First-principles data

r²SCAN-L predicts that Hg4Pt4Zr [I4/mmm] has a computed band gap of 0.0 eV.
r2SCAN meta-GGA gives a (100) film of Ag4In5 (about 10 Å thick) a computed band gap of 0.0 eV.
HSE06 hybrid DFT gives a (001) film of Sr3AgIn (about 11 Å thick ({110} on the underlying tetragonal axes), with Ga for the outermost In) a computed band gap of 0.0 eV.
HSE06 hybrid DFT gives the (10-11) surface of Mg3Ga [R-3m] (10.4 Å film) a computed band gap of 0.0 eV.
HISS predicts that a Pb2AlTi5(101) slab [I4/mcm] (9.3 Å thick) has a computed band gap of 0.0 eV.
DFT-LDA predicts that ZrSi3S8 [P-3m1] (remark: doubtful: the gap is so narrow that the bands may be crossed or inverted) has a computed band gap of 0.1 eV.
When bulk Sr3NBi (Pm-3m) is measured, the band gap is 0.89 eV (powder, diffuse reflectance). PBEsol+D3(BJ) predicts that a Sr3NBi(11-20) slab [P6_3/mmc] (7.2 Å thick) has a computed band gap of 0.2 eV.
HSE06 hybrid DFT gives an Al3CuRh2(101) slab [P4/mmm] (11.2 Å thick) a computed band gap of 0.0 eV.
HSE12 predicts that an ordered PdIn0.75Al0.25(110) slab [P4/mmm] (11.1 Å thick) has a computed band gap of 0.0 eV.
HSE12 predicts that the (110) surface of MnCo4 [I4/m] (3.9 Å film) has a computed band gap of 0.0 eV.
r2SCAN meta-GGA gives a (100) surface slab of NiPtFeMo (thickness ~7 Å, Cr replacing the outermost Fe atoms) (remark: doubtful) a computed band gap of 0.0 eV.
r²SCAN50 gives Hg3BeTeS3 [Amm2] a computed band gap of 3.2 eV.
DFT (PBEsol) gives a LaCa2SbO6(001) slab [P2_1/c] (8.2 Å thick) (remark: doubtful: the cells may differ in a second way, such as a distortion that only some of them made, so their differences needn't come from the stated change) a computed band gap of 3.2 eV.
HSEsol predicts that Mg2ZnO3 [Cmc21] has a computed band gap of 4.1 eV.
DFT-LDA predicts that CdK2Cl4 [C2/m] has a computed band gap of 3.3 eV.
vdW-DF2 predicts that PtSnSSe3 [Cm] (remark: doubtful: the gap is so narrow that the bands may be crossed or inverted) has a computed band gap of 0.1 eV.
HSE06+D3(BJ) gives a free-standing 2D crystal of Ac2SiBr2 [P-3m1] (layer count 2) a computed band gap of 0.9 eV.
Experiment gives bulk InSbSe3 (α, orthorhombic) a band gap of 1.1 eV. HISS gives a free-standing 2D crystal of InSbSe3 [Cmc2_1] (layer count 2) a computed band gap of 1.0 eV.
HSE06 hybrid DFT gives HgAg2SiSe3Te [Cm] a computed band gap of 0.8 eV.
HISS predicts that YPo [Fm-3m] has a computed band gap of 0.0 eV.
HISS gives scandium thiophosphate [P-1] a computed band gap of 3.3 eV.
HSE06 hybrid DFT predicts that the (010) surface of PtSTe [P21/m] (13.6 Å film) has a computed band gap of 0.0 eV.
In experiments on AgInS2 (chalcopyrite, I-42d), the band gap is 1.9 eV. DFT (PBEsol) gives AgInS2 [C2/m] a computed band gap of 0.9 eV.
HSE06 hybrid DFT gives the (010) surface of HfTi7N4 [Imm2] (10.4 Å film) a computed band gap of 0.0 eV.
DFT-LDA gives a ZrSc3(0001) slab [P6_3/mmc] (10.1 Å thick) a computed band gap of 0.0 eV.
Experimentally, GaP0.6As0.4 (alloy, F-43m) has a band gap of 2.1 eV (300 K). r2SCAN meta-GGA predicts that ordered GaP0.6As0.4 [Imm2] has a computed band gap of 1.6 eV.
PBEsol+D3(BJ) predicts that HgCu2SiS2Se2 [P1] (remark: doubtful: the gap is so narrow that the bands may be crossed or inverted) has a computed band gap of 0.1 eV.
WC gives an InSbTe2(11-20) slab [R3m] (4.3 Å thick) a computed band gap of 1.0 eV.
HISS+SOC gives a (100) film of SrTiN2 (about 10 Å thick, with Zr for the outermost Ti) a computed band gap of 2.4 eV.
HSE06 hybrid DFT predicts that the (101) surface of VMo4GeSi2 [I4/mcm] (10.8 Å film) has a computed band gap of 0.0 eV.
HSE12 gives Pb4STeSe2 [P2_1/m] a computed band gap of 1.1 eV.
HSE06 hybrid DFT gives a (110) film of Y8RuCu2 (about 10 Å thick (on the ordered crystal's own axes), with La for the outermost Y) a computed band gap of 0.0 eV.